Computed values

WMo3Se8 (P-6m2) by GFN1-xTB (tight binding) => volume 19.7 Å³/atom
MgCdZn2O4 (P3m1) by MACE-MPA-0 (machine-learned potential) => volume 13.4 Å³/atom
cubic SrTiO3 (Pm-3m) by PBEsol => volume 11.8 Å³/atom; vs observed: volume 11.85 Å³/atom (diffraction)
TiHf2NbSi4 (Pmmm), +0.8% biaxial strain in the (100) plane by PBEsol => volume 16.0 Å³/atom
K6 O7 Si2 (P21/c) by PET-OMAD-S (machine-learned potential) => volume 16.9 Å³/atom; vs observed: volume 17.05 Å³/atom (diffraction)
C1 Ge1 (R-3m) by LDA => volume 12.1 Å³/atom
cubic SrHfO3 (Pm-3m) by LDA => volume 13.4 Å³/atom
Cd1 Li2 S4 Si1 (I-4), uniaxial strain ∥ [001]: -3% by PET-OMat-S (machine-learned potential) => volume 21.1 Å³/atom
ordered LiTa0.5Nb0.5O3 (R3), under biaxial strain of +1.5% in the (10-10) plane by RPBE => volume 12.2 Å³/atom
Al1 N1 (P-6m2) by PBEsol+D3 => volume 8.9 Å³/atom; vs observed: Al1 N1 (P63mc): volume 10.43 Å³/atom (diffraction)
ordered GaSb0.25P0.75 (P-43m) by PET-OMAD-S (machine-learned potential) => volume 22.0 Å³/atom
Li2 Mn3 O10 Y2 (I4/mmm) by PBE+U => volume 10.7 Å³/atom
InGaSeTe (P42/mcm) by LDA => volume 25.9 Å³/atom
As1 Co1 Cr1 (P4/nmm), under biaxial strain of +1.5% in the (001) plane by PET-OMat-S (machine-learned potential) => volume 13.4 Å³/atom
trigonal Ti2C (R-3m), under biaxial strain of -1.5% in the (10-10) plane by MACE-MPA-0 (machine-learned potential) => volume 12.9 Å³/atom
B-alpha CsSnI3, uniaxial strain ∥ [001]: +0.8% by r2SCAN+SOC => volume 49.0 Å³/atom; vs observed: unstrained CsSnI3 (Pnma): volume 43.59 Å³/atom (300 K, diffraction)
C2 K2 Pt1 (P-3m1), uniaxial strain ∥ [11-20]: +2% by r²SCAN => volume 23.9 Å³/atom
ordered Si0.5Ge0.5 (R-3m), under biaxial strain of +1.5% in the (0001) plane by Tersoff (force field) => volume 21.8 Å³/atom
C1 N1 Ta4 (P31m) by PBEsol => volume 13.3 Å³/atom
K2BiNbO6 (Fm-3m), at 2 GPa by PBE => volume 13.8 Å³/atom
In3 P2 Sb1 (P3m1) by PBE+D3(BJ) => volume 28.4 Å³/atom
Ge4S7Se (P3m1), +2% biaxial strain in the (0001) plane by PBE+D3(BJ) => volume 20.1 Å³/atom
Cd1 O2 Sn1 (P4mm) by PBE+D3(BJ) => volume 17.0 Å³/atom
Zr2TaNb2N5 (R3m), -1.5% biaxial strain in the (0001) plane by PBEsol => volume 10.8 Å³/atom